Computed values

compound  symmetry  system  experimental value  theory  result
orthorhombic hafnium germanate (HfGeO4)  C2221, no. 20  -  -  MGGAC  calculated smallest direct gap 5.741 eV
trigonal InLaCN2O2  P3m1, no. 156  keeping the LaYCN2O2 lattice  -  hybrid DFT (HSE06)  calculated smallest direct gap 3.407 eV
trigonal MgCdSSe  P3m1, no. 156  -  -  DD-RSH-CAM  calculated smallest direct gap 3.458 eV
tetragonal Sr2SSe  P4/mmm, no. 123  under biaxial strain of -2.25% in the (110) plane  -  hybrid DFT (HSE06)  calculated smallest direct gap 3.151 eV
HgCd2STe2  C2  -  -  hybrid DFT (HSE06)  calculated smallest direct gap 1.231 eV; hole mass (harmonic mean over directions) 0.419 m_e
orthorhombic B4P3Sb  Amm2, no. 38  +1.5% uniaxial deformation along [001], cell otherwise fixed  -  HSEsol  calculated smallest direct gap 1.236 eV
rhombohedral Al5NAs4  R3m, no. 160  -  -  hybrid DFT (HSE06)  calculated smallest direct gap 0.533 eV; hole mass (harmonic mean over directions) 0.271 m_e
open-framework elemental silicon (Si24)  -  -  smallest direct gap = 1.51 eV (single crystal, optical absorption)  GFN1-xTB (tight binding)  calculated smallest direct gap 0.541 eV
orthorhombic dipotassium selenide (K2Se)  Pnma, no. 62  -  -  DD-r²SCANH+SOC  calculated smallest direct gap 3.990 eV
Ca2MgPAs  Cmc21  -  -  WC  calculated smallest direct gap 1.531 eV
chalcopyrite silver gallium ditelluride  -  strained +2.4% in shear between [100] and [001]  unstrained AgGaTe2 (I-42d): band gap = 1.36 eV  DD-RSH-CAM  calculated smallest direct gap 1.327 eV
SrZn2TeO6  R-3  -  -  GW (G0W0@HSE06)  calculated smallest direct gap 5.360 eV